{"formula": "Ba2MgMoO6", "sg": "Fm-3m", "xc": "HSE06", "theoretical band-gap energy [eV]": 3.46, "lab value": "band gap = 2.7 eV (powder, diffuse reflectance)"}
{"formula": "AlPO4", "sg": "P63mc", "xc": "r²SCAN", "theoretical band-gap energy [eV]": 6.05, "lab value": "AlPO4 (phase not stated): optical gap = 8.1 eV"}
{"formula": "Cs2LuInCl6", "sg": "Fm-3m", "xc": "r²SCAN", "theoretical band-gap energy [eV]": 3.69}
{"formula": "Gd2PtSb2", "sg": "P63mc", "xc": "r²SCAN", "theoretical band-gap energy [eV]": 0.00}